Computed values

We ran PET-OMat-S (machine-learned potential) on Mg₂YNi₂ (space group I4/mmm) and found that its bulk modulus is 71 GPa.

When RhPtNi2Cu4 (space group Fmm2) is calculated with PBEsol+DMFT, the maximum long-time d-shell magnetic moment in the paramagnetic phase is 0.312 μ_B, the maximum short-time (τ = 0) d-shell moment is 1.189 μ_B and the quasiparticle mass renormalization is 1.590.

When Fr₂ZnF₅ (space group P4/mmm) (+2% [110] uniaxial strain, lateral dimensions fixed) is calculated with r2SCAN+SOC (remark: doubtful: the average over energy may be far from the value at the Fermi level itself, and can even change the other way), the N(E) within ~0.2 eV of EF is 0.886 states/eV per atom.

When beta-cristobalite SiO2 (space group I-42d) (+3% biaxial strain in the (110) plane) is calculated with r2SCAN+D3(BJ), the volume per atom is 15.3 Å^3/atom. In experiments on unstrained SiO2 (P3221), the volume is 13.03 Å³/atom (diffraction).

We ran SCAN on Ca2Pd3Ge (space group R-3m) and found that its volume per atom is 18.4 Å^3/atom.

When BaAgI₅Br (space group P1) is calculated with HSE06 hybrid DFT, the volume per atom is 48.5 Å^3/atom.

When BaPbTe₂ (space group R3̄m) is calculated with rSCAN, the theoretical band gap Eg is 1.98 eV.

We ran optPBE-vdW on ordered Cd₀.₆Zn₀.₄Se₀.₄S₀.₄Te₀.₂ (space group Imm2) and found that its theoretical band gap Eg is 0.34 eV.

We ran r2SCAN-L on Ta₃MoGeP₃ (space group Amm2) (remark: doubtful: it includes the strain energy of another functional's geometry) and found that its formation energy from the elements is -0.64 eV atom⁻¹.

We ran r2SCAN meta-GGA on Ba₂In₂O₅ (space group P2₁/c) and found that its orientationally averaged effective hole mass (harmonic average) is 2.507 m_e.

We ran DFT-LDA on CaB2C2 (space group Pnnm) and found that its volume per atom is 10.5 Å^3/atom.

We ran r2SCAN meta-GGA on Hf₃N₂O₃ (space group Cmcm) and found that its volume per atom is 13.9 Å^3/atom.